Computed values

CuTaS3 (space group Pnma), +1.5% biaxial strain in the (001) plane | HSE | calculated Eg (direct) 1.170 eV [experiment: unstrained CuTaS3 (Pnma): band gap 1.24 eV (photoluminescence)]
W2S3Se, sheet | GGA-PBEsol | calculated Eg (direct) 1.839 eV
GeSi2 (space group Cm), +2% uniaxial strain along [100] | HSE06@PBE (remark: doubtful: the step to a band edge, which was taken from another method's bands, may not hold here) | calculated Eg (direct) 0.941 eV
GeHfO3 (space group Pm-3m) | TASK | calculated Eg (direct) 2.704 eV
Li2NbPO6 (space group R3) | PBE0@PBE | calculated Eg (direct) 5.957 eV
Cd2MgSe3 (space group P3m1), +4.5% uniaxial strain along [1-100], other dimensions held | r2SCAN0 | calculated Eg (direct) 2.792 eV
cubic BaZrO3, +2.4% uniaxial strain along [111], other dimensions held | GW (G₀W₀@PBEsol) | calculated Eg (direct) 4.852 eV [experiment: unstrained BaZrO3 (cubic perovskite, Pm-3m): smallest direct gap 5.3 eV (Gamma-Gamma)]
ordered SnS0.5Se1.5 (space group P3m1), +2% biaxial strain in the (0001) plane | GW (G₀W₀@PBE) | calculated Eg (direct) 0.925 eV
RbCaI3 (space group Pnma) | RPBE | calculated Eg (direct) 3.590 eV
SrLaGaO4 (space group I4mm), -0.75% biaxial strain in the (110) plane | WC | calculated Eg (direct) 3.458 eV
LiInW2O8 (space group C2/c), +4.5% shear strain between [100] and [010] | HSE06@PBE | calculated Eg (direct) 5.027 eV
Ga5AlN6 (space group R3) | PBE+D3(BJ) | calculated Eg (direct) 2.179 eV
GeSb2SeTe3, sheet | GLLB-SC | calculated Eg (direct) 0.745 eV
nevskite (BiSe) | PBE0 | calculated Eg (direct) 0.757 eV
WMoSe2Te2 (space group P3m1), +3% biaxial strain in the (0001) plane | HSE | calculated Eg (direct) 1.315 eV
B3Sb2As (space group Imm2) | HSE06+D3(BJ) | calculated Eg (direct) 1.931 eV
naquite (FeSi) | GW (G₀W₀@PBE) (remark: doubtful: the step to a band edge, which was taken from another method's bands, may not hold here) | calculated Eg (direct) 0.212 eV [experiment: smallest direct gap 0.07 eV (cubic FeSi (B20), single crystal, 7 K, spectroscopic ellipsometry)]
Ga3PAs2 (space group P3m1) | GGA-PBE | calculated Eg (direct) 0.516 eV
Cd3Sn5O8 (space group P4mm) | HSEsol | calculated Eg (direct) 0.597 eV
Sr2CP2Cl2 (space group C2/m), -3% biaxial strain in the (001) plane, other dimensions held | LDA | calculated Eg (direct) 1.399 eV
K2SnCl6 (space group P21/c) | LDA | calculated Eg (direct) 2.586 eV
WMoS2Se2 (space group Pm) | PBE+D3(BJ) | calculated Eg (direct) 1.309 eV [experiment: WMoS2Se2 (alloy, P63/mmc): optical gap 1.74 eV (nanostructure, UV-Vis absorbance)]
Ga6NP5 (space group C222), +2.4% biaxial strain in the (001) plane | HSE06@PBE | calculated Eg (direct) 1.272 eV
ordered Ge0.5Si0.5O2 (space group I41md) | GGA-PBEsol | calculated Eg (direct) 3.007 eV